Calculated properties

Formula  Space group  Functional  Result  experiment
KVO3  Pma2  r2SCAN, of the electrons alone, at long wavelengths  birefringence 0.135; refraction index 1.746  KVO3 (Pbcm): size of the birefringence 0.142, refractive index 1.901 (at 589 nm, greatest principal value)
tetragonal ZnO  P4/nmm  r2SCAN+rVV10, without spin-orbit coupling, over all directions  me* 0.23 m_e  ZnO (wurtzite, P63mc): electron mass 0.24 m_e
trigonal CuCrS2  P3m1  r2SCAN+rVV10  cell volume per atom 16.2 Å^3/atom  CuCrS2 (R3m): volume 16.35 Å³/atom (diffraction)
hexagonal NaLiB2C2  P-6m2  DFT-r2SCAN  ΔHf -0.28 eV/atom  -